Computed values

According to PBE+U, BaBi2V2O9 [Cmc21] has a volume of 16 Å³ per atom. At the PBEsol level, orthorhombic AgCu2Sn [Pmn21] shows a volume of 15 Å³ per atom. According to LDA, In8P5As3 [Pm] has a volume of 26 Å³ per atom. At the PBE level, orthorhombic W3N8 [Cmmm] (-0.5% (100) biaxial strain) shows a volume of 12 Å³ per atom. According to PBE, trigonal Lu2ScIn9 [P-3m1] (-1.6% (11-20) biaxial strain) has a volume of 24 Å³ per atom. At the LDA level, tetragonal SI2 (sulfur diiodide) [P42/mnm] shows a volume of 35 Å³ per atom. At the PBEsol level, CoNiAl [F-43m] shows a volume of 13 Å³ per atom. At the PBEsol level, NaLi2F3 [P2/m] shows a volume of 10 Å³ per atom. According to PBE, Cd6TeS2Se3 [C2] has a volume of 30 Å³ per atom. At the PET-OMat-S (machine-learned potential) level, alpha-tungstia [P4/ncc] (remark: doubtful) shows a volume of 14 Å³ per atom. In experiments on WO3 (P4/ncc), the volume is 13.74 Å³/atom (diffraction). According to PBEsol, Ba2Zr2Ti3O12 [R-3] (+3% uniaxial strain along [11-20]) has a volume of 13 Å³ per atom. According to PBE, orthorhombic TaWC2 [Pmm2] (-1% (001) biaxial strain) has a volume of 11 Å³ per atom. At the GFN1-xTB (tight binding) level, β-copper monobromide shows a volume of 25 Å³ per atom. When CuBr (P63mc) is measured, the volume is 23.77 Å³/atom (diffraction). At the MEAM (force field) level, tetragonal Mn2Fe2CoNi3 [P4mm] (5 GPa) shows a volume of 11 Å³ per atom. At the PBEsol level, monoclinic K6Si2O7 [P21/c] (+1.6% uniaxial strain parallel to [010]) shows a volume of 17 Å³ per atom. When unstrained K6Si2O7 (P21/c) is measured, the volume is 17.05 Å³/atom (diffraction). According to PBE, hexagonal HgMg2S3 [P63mc] has a volume of 24 Å³ per atom. At the PBE+U level, monoclinic Mn3InGaO6 [Cm] shows a volume of 13 Å³ per atom. At the LDA level, tetragonal B2TaNbO8 [I-4m2] shows a volume of 9 Å³ per atom. At the MEAM (force field) level, Co3Fe2Ni5 [P4/mmm] shows a volume of 11 Å³ per atom. At the PBEsol level, monoclinic Ga6AlAs6Sb [Cm] (1 GPa) shows a volume of 23 Å³ per atom. At the SevenNet-0 (machine-learned potential) level, Sn2GeSi2 [R3m] shows a volume of 27 Å³ per atom. According to PBE, cubic MgYAuIn [F-43m] has a volume of 22 Å³ per atom. According to PBE+D3(BJ), trigonal NbWMo2S8 [P3m1] (+1.5% (0001) biaxial strain) has a volume of 18 Å³ per atom. According to PBEsol, monoclinic Ga7AlP3As5 [Cm] has a volume of 22 Å³ per atom. At the PET-OMat-S (machine-learned potential) level, GaAl2P2As [P3m1] shows a volume of 22 Å³ per atom. According to PET-OMAD-S (machine-learned potential), AgCu4As3S4 [Pm] (at 2 GPa) has a volume of 18 Å³ per atom. According to PBE, Cu2TaNbS6 [Pmc21] has a volume of 20 Å³ per atom. At the PBE+U level, cubic EuNdC12 [Fm-3m] shows a volume of 10 Å³ per atom. According to PBEsol, cubic YFe2 [Fd-3m] has a volume of 15 Å³ per atom. According to PBE, trigonal ordered CuS0.5Se0.5 [P3m1] (15 GPa) has a volume of 16 Å³ per atom. At the LDA level, monoclinic SnWS2Se2 [P2/m] shows a volume of 21 Å³ per atom. According to PW91, rhombohedral Ti (titanium) [R-3m] has a volume of 17 Å³ per atom. Experimentally, Ti (P63/mmc) has a volume of 17.66 Å³/atom (diffraction).